Calculated properties

Crystal  Symmetry  Theory  a [Å]  b [Å]  Length of lattice vector c [Å]  experimental value
VSeO4  P2_1/c  DFT (r2SCAN)  3.972  9.804  8.050  a = 4.017, b = 9.788, c = 8.001 Å (on the paper's own axes)